First-principles data

At the r2SCAN+rVV10 level, shandite-type Rh3Pb2Se2 shows a N(E) within ~0.2 eV of E_F of 0.440 states/eV per atom.
According to PBE+D3(BJ), alpha-lithium aluminum oxide (space group R-3m) (-1% biaxial strain in the (0001) plane) has an E(ε) − E(0) of 2.572 meV/atom and a direction-averaged in-plane stress σ_ip (positive for tension) of -5.193 GPa.
At the PET-OMat-S (machine-learned potential) level, monoclinic ScInGaN3 (space group C2/m) shows a lowest optical phonon frequency at Γ (imaginary shown as negative) of -132.6 1/cm.
According to SevenNet-0 (machine-learned potential), orthorhombic MoSiO4 (space group Cmmm) has a bulk modulus B_0 of 234 GPa.
According to SevenNet-0 (machine-learned potential), GaB4N5 (space group R3m) has an average volume per atom of 7 Å³/atom.
At the DFT (PBEsol) level, YLu2F9 (space group P-3m1) (remark: doubtful) shows a lattice parameter a of 3.877 Å, a unit-cell edge length c of 12.85 Å, a ⟨d_NN⟩ of 2.212 Å, a shortest Lu–X distance (X in the first shell) of 2.133 Å and a maximum distance from Lu to its first-shell neighbors of 2.284 Å.
At the LAK level, a free-standing 2D crystal of zirconium molybdate (ZrMo2O8) shows an electron affinity of 5.4 eV.
At the SCAN level, rhombohedral Fe4GeSi3 (space group R3) (remark: doubtful: it includes the strain energy of another functional's geometry) shows an E_form of -0.3 eV per atom.
At the HSE06@PBE level, HfSnS4 (space group P-3m1) (-1% uniaxial strain along [11-20]) shows a calculated direct band gap of 2.474 eV.
At the PET-OMAD-S (machine-learned potential) level, hexagonal Mg2PtHg (space group P63/mmc) shows an average volume per atom of 19 Å³/atom.
At the PET-OMAD-S (machine-learned potential) level, monoclinic Sc2InAlN4 (space group P2/m) (-1% biaxial strain in the (010) plane) shows an average volume per atom of 11 Å³/atom.
According to r2SCAN meta-GGA, hexagonal MgCuO2 (space group P-6m2) has a crystallographic density D_x of 4.604 g/cc, a ⟨d_NN⟩ of 2.013 Å, a lattice parameter a of 3.486 Å, a unit-cell edge length c of 4.107 Å and an average Cu-site bond length (4 nearest neighbors) of 2.023 Å.
At the LAK level, monoclinic GeSi2O6 (space group C2) (+1.2% biaxial strain in the (001) plane) shows a calculated direct band gap of 5.627 eV.
At the DFT-LDA level, rock-salt hafnium nitride (space group Fm-3m) shows a stiffness matrix element C44 of 127.2 GPa, a Poisson's ratio ν_H in the Hill approximation of 0.259, a polycrystalline P-wave velocity of 6.176 km/s, an aggregate shear-wave velocity V_S of 3.523 km/s and a Debye temperature Θ_D from the average sound velocity of 522.3 K. In experiments on it, the C44 is 150 GPa (295 K, neutron scattering), the Poisson's ratio is 0.25 (cubic) and the Debye temperature is 421 K (B1, calorimetric, computed per mole of metal atoms, not per mole of all atoms, low-temperature specific heat).
According to PET-OMat-S (machine-learned potential), trigonal Y2Sc3AlN6 (space group P3m1) (+0.5% biaxial strain in the (0001) plane) has an average volume per atom of 12 Å³/atom.
At the DFT (PBE) level, tetragonal SrCaF4 (space group P4/mmm) shows an average volume per atom of 15 Å³/atom.